| compound | space group | system | experiment | theory | remark | result |
|---|---|---|---|---|---|---|
| trigonal Ge7Si | P3m1 | -0.75% uniaxial strain along [11-20] | - | r²SCAN | - | energy relative to the unstrained cell 0.595 meV/atom; uniaxial stress, positive in tension -1.107 GPa |
| monoclinic ZrTi3O8 | P2/m | - | - | HSE03 | - | theoretical band gap 3.2 eV |
| cubic cesium hexafluorosilicate | Fm-3m | - | formation enthalpy = -2801 kJ/mol (298 K) | DFT-LDA | - | formation energy -3.4 eV/atom |
| cubic nickel disilicide | Fm-3m | +2.4% uniaxial strain along [001] | unstrained NiSi2 (Fm-3m): volume = 13.17 Å³/atom (diffraction) | GFN1-xTB (tight binding) | - | volume 15 Å³/atom |
| Sn3SiO8 | Cmmm | +3% biaxial strain in the (100) plane, other dimensions held | - | PBE+D3(BJ) | doubtful: the gap is so narrow that the bands may be crossed or inverted | theoretical smallest direct gap 0.132 eV |
| monoclinic SnGe3HfSiN8 | Pm | -0.75% uniaxial strain along [100] | - | GGA-PBE | - | energy relative to the unstrained cell 0.263 meV/atom; uniaxial stress, positive in tension -0.764 GPa |
| InAlPAs | R3m | - | - | optB88-vdW | - | lowest optical phonon at the zone centre (negative if imaginary) 65.70 cm⁻¹ |
| orthorhombic NaCdHBr2 | Pmmm | - | - | GGA-PBEsol | - | volume 22 Å³/atom |
| PbCdTe2 | C2/m | - | - | GGA-PBE | - | formation energy -0.3 eV/atom |
| zinc-blende gallium bismuthide | F-43m | -3% biaxial strain in the (110) plane | - | GGA-PBE | - | density of states within about 0.2 eV of the Fermi level 0.120 states/eV per atom; energy relative to the unstrained cell 13.27 meV/atom; mean in-plane stress, positive in tension -2.150 GPa |
| trigonal Ni2AuIn2 | P3m1 | - | - | GGA-PBEsol | - | density of states within about 0.2 eV of the Fermi level 0.518 states/eV per atom |
| Co | Fm-3m | no spin | - | DFT-LDA | - | density of states within about 0.4 eV of the Fermi level 2.036 states/eV per atom; energy relative to the ferromagnetic start 103.0 meV per Co atom |